We ran HSE (33% exact exchange) defect energies in mass action on GaAs:Be ([Be] = 10^19.8 cm⁻³, growth temperature 800 °C, anion share 0.55) and found that its log10 hole carrier concentration (cm-3) is 19.80, its solid solubility as log10(atoms/cm³) is 20.05 and its dopant supersaturation is -0.113 eV. When SnSe:Ag ([Ag] = 10^19.7 cm⁻³, growth temperature 700 °C, anion share 0.9) is calculated with VASP (PBEsol with hybrid band edges), the log10 hole carrier concentration (cm-3) is 19.81, the log10 of the compensating charge density in e/cm³ is 17.83, the solid solubility as log10(atoms/cm³) is 19.58 and the dopant supersaturation is 0.0322 eV. When SnMe2(NMe2)(NEt2), 200 °C is calculated with our DFT code (PBE-D3), the saddle-point energy on oxide is -0.69 eV, the reaction energy E_rxn on the oxide substrate is -0.69 eV, the log10 of the oxide selectivity is 5.94, the log10 of the dose required to coat the hole (Pa·s) is 1.52 and the log10 of the fractional coverage of the slower surface is -1.17. We ran HSE06 with PBEsol spin-orbit shift on CuAlO2, doped with 10^19.85 cm⁻³ Mg, grown at 1080 °C with anion share 0.85 and copper share 1 and found that its acceptor level measured from the valence-band edge is 0.541 eV. We ran PBE on the +1.5%-strained surface terminated by HO–Si–CH2–Si(O)–CH3 dimers and found that its strain and steric energy is 0.95 eV per dimer. We ran r2SCAN on Li2MgPb in Fm-3m and found that its formation energy is -0.31 eV/atom. We ran r²SCAN+rVV10 on CaBe2Sb2 in P-3m1, trigonal and found that its net magnetization is 0.00 μ_B/atom. When a (001)-oriented LaIrInSn2 surface in P4/nmm, tetragonal is calculated with learned potential, on a structure that it relaxed and DFT didn't, the adsorption energy of atomic carbon with the structure optimized and evaluated by a machine-learning potential is 2.55 eV, the MLIP adsorption energy of CH3 (MLIP-relaxed structure) is 0.50 eV and the adsorption energy difference E_ads(C) − E_ads(CH3) from MLIP relaxations is 2.05 eV. When matlockite (PbClF) in P4/nmm is calculated with HSE06+D3, the calculated band gap E_g is 4.55 eV. Experiment gives it an optical gap of 4.59 eV (single crystal, transmission edge). We ran PBE on CsLu4In5 in P4/mmm, tetragonal and found that its calculated band gap E_g is 0.00 eV. We ran r²SCAN+rVV10 on AgGaTeS in Pmm2, orthorhombic and found that its net magnetization is 0.00 μ_B/atom. When the (110) GaP substrate covered with 1 atomic planes of AlP followed by Rh is calculated with PBEsol, the midgap state density (log10) is 13.94 per eV and cm² and the ideal work of separation is 2.05 J/m².